When LaPdGa2 (space group Cmcm) is calculated with r2SCAN, the lattice constant a is 4.417 Å, the lattice constant b is 17.95 Å, the lattice constant c is 4.305 Å, the density is 7.490 g/cm³, the mean distance to the nearest neighbour is 2.717 Å and the mean distance from Ga to its 3 nearest neighbours is 2.532 Å.
We ran SCAN on rock-salt hafnium mononitride and found that its computed band gap is 0.00 eV. In experiments on it, the band gap is 0 eV (a metal, no gap).
When orthorhombic TaNbPd2 (space group Pmma, #51) (1:1 superlattice) is calculated with PET-MAD-S 1.6 (machine-learned potential), the bulk modulus is 186 GPa.
We ran WC on Co2Cu (space group I4/mmm) and found that its density of states within about 0.4 eV of the Fermi level is 1.017 states/eV per atom, its spin polarisation near the Fermi level is -55.60 %, its largest spin moment on one atom is 1.542 μB, its magnetocrystalline anisotropy (positive for an easy axis) is -0.052 meV/atom, its magnetocrystalline anisotropy per volume (positive for an easy axis) is -0.763 MJ/m³ and its orbital moment of the most magnetic element is 0.074 μB.
We ran r2SCAN on orthorhombic BaCuSi2 (space group Cmcm, #63) and found that its lattice constant a is 4.606 Å, its lattice constant b is 17.87 Å, its lattice constant c is 4.152 Å, its density is 4.997 g/cm³, its mean distance to the nearest neighbour is 2.639 Å and its mean distance from Ba to its 15 nearest neighbours is 3.398 Å.
We ran SevenNet-0+D3(BJ) (machine-learned potential) on CuAgC4N6 (space group C2/m) (1 + 1 superlattice) (remark: doubtful: it relaxed to a cell whose proportions differ from the given one's by over 8%) and found that its volume is 13.7 Å³ per atom.
We ran HISS on monoclinic CoAgCu4 (space group C2/m, #12) (2:2 superlattice) and found that its density of states within about 0.4 eV of the Fermi level is 0.241 states/eV per atom, its spin polarisation near the Fermi level is -5.87 % and its largest spin moment on one atom is 1.935 μB.
When post-perovskite magnesium metagermanate is calculated with LDA, the volume is 8.9 Å³ per atom. Experimentally, MgGeO3 (C2/c) has a volume of 10.88 Å³/atom (293 K, diffraction).
We ran r2SCAN on orthorhombic MoWFe6 (space group Amm2, #38) (1:1 superlattice) (remark: doubtful) and found that its density of states within about 0.4 eV of the Fermi level is 0.704 states/eV per atom, its spin polarisation near the Fermi level is 26.83 % and its largest spin moment on one atom is 2.753 μB.
When rhombohedral Cu2SiGeAs2S2 (space group R3m, #160) (1:1 superlattice) is calculated with MACE-MPA-0 (machine-learned potential), the bulk modulus is 64 GPa.
When rhombohedral ZnCdC2N4 (space group R-3m, #166) (2:2 superlattice) is calculated with PBEsol, the median energy of the optical transitions is 6.530 eV.
When L12 TiIr3 is calculated with PBEsol, the volume is 14.1 Å³ per atom. When it is measured, the volume is 14.21 Å³/atom (diffraction).